the Hubbard-I limit (on PBEsol, with multiplets scaled to measurement) run on Sm₂Bi [P6̄2m] finished: energy of the unoccupied 4f level above the Fermi level = 0.40 eV, mean lanthanide oxidation state in the Hubbard-I limit = 3
the Hubbard-I limit (on PBEsol, with multiplets scaled to measurement) run on Sm₂Rh₃Ga [R3̄m] finished: energy of the unoccupied 4f level above the Fermi level = 1.28 eV, mean lanthanide oxidation state in the Hubbard-I limit = 3
the Hubbard-I limit (on PBEsol, with multiplets scaled to measurement) run on L21 SmAg₂In finished: energy of the unoccupied 4f level above the Fermi level = 1.02 eV, mean lanthanide oxidation state in the Hubbard-I limit = 3
the Hubbard-I limit (on PBEsol, with multiplets scaled to measurement) run on SmGaSb₂ [C222₁] finished: energy of the unoccupied 4f level above the Fermi level = 1.20 eV, mean lanthanide oxidation state in the Hubbard-I limit = 3
the Hubbard-I limit (on PBEsol, with multiplets scaled to measurement) run on CaSm₃Be [Pm3̄m] finished: energy of the unoccupied 4f level above the Fermi level = 0.60 eV, mean lanthanide oxidation state in the Hubbard-I limit = 3
the Hubbard-I limit (on PBEsol, with multiplets scaled to measurement) run on SmCd₂Ga₂ [Imma] finished: energy of the unoccupied 4f level above the Fermi level = 1.10 eV, mean lanthanide oxidation state in the Hubbard-I limit = 3
the Hubbard-I limit (on PBEsol, with multiplets scaled to measurement) run on SmPtSb [P63mc] finished: energy of the unoccupied 4f level above the Fermi level = 1.19 eV, mean lanthanide oxidation state in the Hubbard-I limit = 3
the Hubbard-I limit (on PBEsol, with multiplets scaled to measurement) run on SmZrSb [I4/mmm] finished: energy of the unoccupied 4f level above the Fermi level = 0.85 eV, mean lanthanide oxidation state in the Hubbard-I limit = 3
the Hubbard-I limit (on PBEsol, with multiplets scaled to measurement) run on Sm3Bi [Pm-3m] finished: energy of the unoccupied 4f level above the Fermi level = 0.50 eV, mean lanthanide oxidation state in the Hubbard-I limit = 3
the Hubbard-I limit (on PBEsol, with multiplets scaled to measurement) run on LaSmAl [Pnma] finished: energy of the unoccupied 4f level above the Fermi level = 0.54 eV, mean lanthanide oxidation state in the Hubbard-I limit = 3
the Hubbard-I limit (on PBEsol, with multiplets scaled to measurement) run on Sm₃PbN [Pm3̄m] finished: energy of the unoccupied 4f level above the Fermi level = 0.80 eV, mean lanthanide oxidation state in the Hubbard-I limit = 3
the Hubbard-I limit (on PBEsol, with multiplets scaled to measurement) run on La₁₃Sm₃Mg₄Cu₄ [R3m] finished: energy of the unoccupied 4f level above the Fermi level = 0.41 eV, mean lanthanide oxidation state in the Hubbard-I limit = 3